| compound | symmetry | system | theory | remark | highest optical phonon frequency at Γ [cm^-1] | experimental value |
|---|---|---|---|---|---|---|
| Mg2PbZnSe4 | I-42m | on the lattice of Mg2HgZnSe4 | DFT-r2SCAN | without LO-TO splitting | 306 | - |
| CaAg₃Ga₂ | Cmmm | -1% biaxial strain in the (001) plane | DFT-PBEsol | without LO-TO splitting | 242 | - |
| GdSnAl₃ | I4mm | - | DFT-r2SCAN | without LO-TO splitting | 344 | - |
| Zr₂TaN₃ | Immm | on the lattice of Zr2VN3 | MACE-MPA-0 (machine-learned potential) | without LO-TO splitting | 516 | - |
| arsenic selenide | C2/m | +3% uniaxial strain along [100] | r2SCAN+D3(BJ) | without LO-TO splitting | 252 | - |
| V2MnFe | Fm-3m | - | SevenNet-0 (machine-learned potential) | without LO-TO splitting | 202 | - |
| NiAg | R3̄m | - | EAM (force field) | without LO-TO splitting | 259 | - |
| barium fluorosilicate | R3̄m | - | HISS | without LO-TO splitting | 737 | - |
| NbIr3 | Pm-3m | - | SevenNet-l3i5 (machine-learned potential) | without LO-TO splitting | 178 | - |
| MgHg3S4 | C2/m | - | DFT-HSE06 | without LO-TO splitting | 348 | - |
| Sc₅AlN₆ | Cmmm | - | DFT-HSE06 | without LO-TO splitting | 661 | - |
| Fe₆Ga₂C | P4/mmm | - | MACE-MPA-0 (machine-learned potential) | without LO-TO splitting | 579 | - |
| TiIrPtAu | Pmmm | - | DFT-r2SCAN | without LO-TO splitting | 201 | - |
| indium tantalate | C2/m | - | DFT-r2SCAN | without LO-TO splitting | 911 | InTaO4 (P2/c): highest zone-centre phonon = 829 cm⁻¹ (powder, Raman scattering) |
| Lu2CCl2 | R-3m | at 3 GPa | HSE06+D3(BJ) | without LO-TO splitting | 585 | - |
| CuRh₃Al₄ | Pmmm | - | DFT-PBEsol | without LO-TO splitting | 344 | - |
| NbRuRhAl | I4̄m2 | - | DFT-r2SCAN | without LO-TO splitting | 312 | - |
| HgAlTeI | P3m1 | - | DFT-PBEsol | doubtful: it relaxed to a cell whose proportions differ from the given one's by over 8%; without LO-TO splitting | 410 | - |
| B₅P₃Sb₂ | R3m | +2% biaxial strain in the (0001) plane | DFT-r2SCAN | without LO-TO splitting | 785 | - |
| beta-zirconium monosilicide | Cmcm | -1.2% uniaxial strain along [010] | HISS | without LO-TO splitting | 416 | - |
| LuY2N3 | Imm2 | - | DFT-r2SCAN | without LO-TO splitting | 558 | - |
| NaLi₂P | Fm3̄m | - | PET-OMat-S (machine-learned potential) | without LO-TO splitting | 339 | - |
| ZnHg₅Se₄Te₂ | P3m1 | - | PET-OMAD-S (machine-learned potential) | without LO-TO splitting | 182 | - |
| Dy₂Ni₂Te | P6̄m2 | - | PET-OMat-S (machine-learned potential) | without LO-TO splitting | 241 | - |
| KTl2NbSe4 | I-42m | - | PET-MAD-S 1.6 (machine-learned potential) | without LO-TO splitting | 307 | - |
| Be₄TeS₃ | Pm | - | rVV10 | without LO-TO splitting | 616 | - |
| rock salt indium arsenide | - | -4.5% uniaxial strain along [110], other dimensions held | GFN1-xTB (tight binding) | without LO-TO splitting | 252 | unstrained InAs (F-43m): highest zone-centre phonon = 221.8 cm⁻¹ (polycrystal, 295 K, micro-Raman) |
| vacancy-ordered double perovskite rubidium hexachlorostannate | Fm3̄m | - | DFT (LDA) | without LO-TO splitting | 316 | highest zone-centre phonon = 318.2 cm⁻¹ (single crystal, 295 K, Raman) |
| Al₃NP₂ | Imm2 | - | DFT-PBEsol | without LO-TO splitting | 655 | - |
| Sr2SCl2 | P-3m1 | on the lattice of Ca2SCl2 | rVV10 | without LO-TO splitting | 273 | - |
| Y₂InGaN₄ | Amm2 | - | PET-MAD-S 1.6+D3(BJ) (machine-learned potential) | without LO-TO splitting | 612 | - |
| Sc₂GaAlN₄ | P3m1 | - | LDA+SOC | without LO-TO splitting | 755 | - |